DFT results

Q: What does r2SCAN+rVV10 give for NaPdF6 [R-3]?
A: The V/N is 13.0 Å^3/atom.

Task: estimate the r2SCAN result for Be10B3C2 [I4/mmm].
Answer: heat of formation -0.05 eV/atom

Q: What does r2SCAN give for CsMnNbSe4 [I-4]?
A: The heat of formation is -1.08 eV/atom.

Q: What does r2SCAN+rVV10 give for PtAl2I2 [P-3m1]?
A: The bulk modulus K is 32 GPa.

Q: What does r2SCAN give for Hf4RuPt6Ga6 [Im-3m]?
A: The theoretical band gap is 0.13 eV.

Q: What does PBE give for ScIr3B2 [P6/mmm]?
A: The shear modulus is 132 GPa and the elastic modulus (E) is 338 GPa.

Task: estimate the HSE06 result for magnesium bromate [P-3].
Answer: theoretical minimum direct energy gap 5.80 eV

Task: estimate the r2SCAN result for TaMo4Sn4 [I4/m].
Answer: shear modulus 68 GPa and elastic modulus (E) 173 GPa

Q: What does r2SCAN give for Ca2ZnF6 [Ccce]?
A: The theoretical band gap is 6.42 eV.

Task: estimate the r2SCAN result for Sr2Cu2O5 [Cmcm].
Answer: V/N 12.7 Å^3/atom

Q: What does TASK give for tin selenide [P3m1]?
A: The theoretical band gap is 0.54 eV.
In experiments on SnSe (orthorhombic (GeS-type, Pnma)), the band gap is 0.99 eV (single crystal, 20 K, x-polarised optical absorption).

Task: estimate the r2SCAN+rVV10 result for Zn(OH)2·H2O [Pna21].
Answer: ρ_calc 3.28 g/cm^3 and cohesive energy per atom 3.63 eV/atom